{"compound": "Pb4SnSe5", "space_group": "I4/mmm", "method": "PET-OMAD-S (machine-learned potential)", "single-crystal elastic constant C44 [GPa]": 9.76}
{"compound": "SnSe", "system": "sheet, +3% biaxial strain in its plane", "method": "DFT-r2SCAN", "remark": "doubtful: it relaxed to a cell whose proportions differ from the given one's by over 8%", "strain energy [meV atom⁻¹]": 10.34, "mean in-plane 2D stress (positive = tensile) [N/m]": 1.118}
{"compound": "Cu2TeSe", "space_group": "P-6m2", "method": "AM05", "DOS within ~0.2 eV of E_F [states/eV per atom]": 0.542, "Fermi-surface average of v_F [10⁵ m/s]": 6.450}
{"compound": "MoHg6 intermetallic", "space_group": "Fm-3m, #225", "method": "BLYP", "remark": "doubtful: it includes the strain energy of another functional's geometry", "ΔE_f [eV atom⁻¹]": 0.22}
{"compound": "Ta2Nb2CN3", "space_group": "P3m1, #156", "method": "DFT (LDA)", "calculated E_gap [eV]": 0.00}
{"compound": "inverse trirutile Cr2WO6", "space_group": "P42/mnm", "system": "spins ferromagnetic", "method": "DFT-PBEsol", "a-axis lattice constant [Å]": 4.568, "cell parameter along the c axis [Å]": 8.811, "crystallographic density D_x [g/cm³]": 6.933, "average nearest-neighbor distance [Å]": 1.931, "observed": "Cr2WO6 (P42/mnm): a = 4.579 Å (295 K, synchrotron powder XRD), density 6680 kg/m³"}
{"compound": "rhenium nickel arsenide ReNiAs", "space_group": "F-43m, #216", "method": "MACE-MPA-0 (machine-learned potential)", "volume [Å³/atom]": 15.1}
{"compound": "cubic PbF2", "method": "GW (G0W0 from LDA)", "calculated E_g (direct) [eV]": 6.875, "observed": "band gap 5.84 eV (298 K, reflectance)"}
{"compound": "scandium gallium nitride ScGaN2", "space_group": "C2/m, #12", "method": "PET-MAD-S 1.6 (machine-learned potential)", "volume [Å³/atom]": 10.4}
{"compound": "2H-WSe2", "space_group": "P63/mmc", "method": "PET-MAD-S 1.6+D3(BJ) (machine-learned potential)", "bulk modulus [GPa]": 41, "observed": "bulk modulus 72 GPa"}
{"compound": "lithium aluminum hydride LiAlH4", "space_group": "P-43m, #215", "system": "ε_biax = +1.5% in the (110) plane, all other strains zero", "method": "DFT-PBEsol", "strain energy [meV atom⁻¹]": 0.511, "average in-plane stress (tensile positive) [GPa]": 0.773}
{"compound": "TiSnTeSSe2", "system": "2D sheet, in-plane strain: +2%, biaxial", "method": "DFT-PBEsol", "valence band maximum below the vacuum level [eV]": 5.64}
{"compound": "neodymium nickel oxide Nd2NiO4", "space_group": "I4/mmm, #139", "system": "P = 3 GPa", "method": "DFT-PBE", "remark": "not the ground state", "ΔV/V [%]": -1.882}
{"compound": "Sn2GeSi5", "space_group": "Pm, #6", "method": "DFT (LDA)", "Debye characteristic temperature from elastic data [K]": 368.2}
{"compound": "cadmium tin oxide CdSnO3", "space_group": "C2/m, #12", "method": "SevenNet-l3i5 (machine-learned potential)", "lowest zone-centre optic mode frequency (negative when imaginary) [cm^-1]": -44.70}
{"compound": "cesium rubidium indium fluoride Cs2RbInF6", "space_group": "Fm-3m, #225", "system": "-1.5% strain applied along the [111] axis", "method": "DFT-PBEsol", "strain energy [meV atom⁻¹]": 0.288, "uniaxial stress (+ tensile, − compressive) [GPa]": -0.274}
{"compound": "InGa3TeSe3", "space_group": "P3m1, #156", "system": "+3.6% [1-100]/[11-20] shear strain", "method": "PBE+D3(BJ)", "lowest zone-centre optic mode frequency (negative when imaginary) [cm^-1]": 18.16}
{"compound": "Pb2NiWO6", "space_group": "Fm-3m", "system": "+1% uniaxial strain along [001]", "method": "DFT-HSE06", "net magnetization [μB per atom]": 0.20}
{"compound": "Cu3CS", "space_group": "Amm2, #38", "method": "WC", "DOS within ~0.2 eV of E_F [states/eV per atom]": 0.529}
{"compound": "gadolinium platinum germanide GdPt3Ge", "space_group": "P4/nmm, #129", "method": "PBE+U", "volume [Å³/atom]": 18.9}
{"compound": "hafnium zirconium titanium nitride HfZr2Ti2N5", "space_group": "I4/mmm, #139", "system": "ε_biax = +2.4% in the (110) plane, all other strains zero", "method": "revPBE", "DOS within ~0.2 eV of E_F [states/eV per atom]": 0.430}
{"compound": "Sn5Bi intermetallic", "space_group": "R-3m, #166", "method": "PET-OMat-S (machine-learned potential)", "lowest zone-centre optic mode frequency (negative when imaginary) [cm^-1]": 36.84}
{"compound": "PbSiCl6", "space_group": "P312, #149", "system": "+1.5% [11-20]/[0001] shear strain", "method": "PBEsol+D3", "remark": "doubtful", "electron effective mass [m0]": 1.61}
{"compound": "B4AsSb3", "space_group": "Amm2, #38", "method": "PET-OMAD-S (machine-learned potential)", "ΔE_f [eV atom⁻¹]": 0.31}